Formula & Space group & System & observed & Theory & Remark & Result \\
\hline
intermetallic Mg2NbIn & P4/mmm, no. 123 & - & - & GGA-PBEsol & - & product of resistivity and electron mean free path, averaged over directions 20.00 10⁻¹⁶ Ω m²; in-plane ρλ product 20.14 10⁻¹⁶ Ω m²; ρ0λ along c 19.71 10⁻¹⁶ Ω m²; Poisson's ratio (Voigt–Reuss–Hill average) 0.223; speed of sound (longitudinal, polycrystalline) 5.398 km/s; polycrystalline transverse sound velocity 3.223 km/s \\
Al2In4NSb5 & Pm, no. 6 & - & - & LDA & - & density of states N(E) averaged over approximately EF ± 0.4 eV 0.171 states/eV per atom \\
strontium indium iron fluoride (SrInFeF6) & P3m1, no. 156 & lattice parameters set to BaInFeF6 values & - & PBEsol+DMFT & - & largest long-lived d-shell local moment in the paramagnetic state 4.835 μB; maximum instantaneous local moment of a d shell 4.851 μB \\
As4B4InN & R3m, no. 160 & - & - & GFN1-xTB (tight binding) & - & theoretical Eg^dir 0.480 eV \\
tantalum titanium germanide (Ta2Ti3Ge) & R-3m, no. 166 & - & - & HSE & - & theoretical Eg 0.0 eV \\
GeMg3N & Pm-3m, no. 221 & - & - & HSE & - & theoretical Eg 0.0 eV \\
intermetallic CoNi3Cu2Sn2 & Fmmm, no. 69 & at a pressure of 3 GPa & - & HISS & - & V/N 13 A^3/atom \\
GeNi2Ru2Si & P4mm, no. 99 & - & - & GGA-PBEsol & without LO-TO splitting & highest Γ-point phonon frequency 414 cm-1 \\
Ra2Zn4AsP3 & Amm2 & - & - & PET-MAD-S 1.6 (machine-learned potential) & - & V/N 23 A^3/atom \\
molybdenum gallium carbide (Mo2Ga2C) & P6_3/mmc, no. 194 & - & - & r2SCAN+rVV10+SOC & - & formation enthalpy -0.2 eV per atom \\
indium scandium aluminum nitride (InScAlN3) & C2/m, no. 12 & - & - & HSE & - & highest zone-center phonon frequency of the computed cell 692.3 cm-1 \\
lithium magnesium iodide (Li2MgI4) & C2/m, no. 12 & - & - & LC-ωPBE & - & theoretical Eg^dir 9.189 eV; VRH shear modulus G 8.31 GPa; E_Hill 21.15 GPa; Poisson's ratio (Voigt–Reuss–Hill average) 0.273; speed of sound (longitudinal, polycrystalline) 2.585 km/s; polycrystalline transverse sound velocity 1.444 km/s \\
cadmium sulfide (CdS) & R3m, no. 160 & (0001) plane strained biaxially by +0.75% & unstrained CdS (F-43m): volume 24.81 Å³/atom (diffraction) & HSE & - & V/N 26 A^3/atom \\
ordered PdGe0.4Si0.6 & P4/mmm, no. 123 & lattice parameters set to Ru5Ge2Si3 values & - & GGA-PBEsol & - & density of states N(E) averaged over approximately EF ± 0.2 eV 0.294 states/eV per atom \\
hafnium tin oxide (Hf3SnO8) & Immm, no. 71 & - & - & GGA-PBEsol & - & theoretical Eg^dir 2.677 eV \\
cubic CaO3Si perovskite & Pm-3m, no. 221 & (110) plane strained biaxially by +4.5% & - & optPBE-vdW & - & lowest zone-center optical phonon frequency (negative if imaginary) 94.66 cm-1 \\